Simulation summary

* Sc2TeO6 (P321): r2SCANh theoretical least direct gap 4.87 eV, theoretical band gap with spin-orbit coupling 4.76 eV, density 4.92 g/cm³, energy above competing phases -81 meV/atom
* WO3 (Pbcm): HSE density 6.94 g/cm³; vs experiment: WO3 (monoclinic, P21/c): density = 7.2 g/cm³
* CaTeO4 (Pbcn): r2SCANh volume 13.7 Å³/atom; vs experiment: CaTeO4 (Pna21): volume = 16.87 Å³/atom (293 K, diffraction)
* Mg5Se4S (I-4m2): HSEsol static permittivity 6.6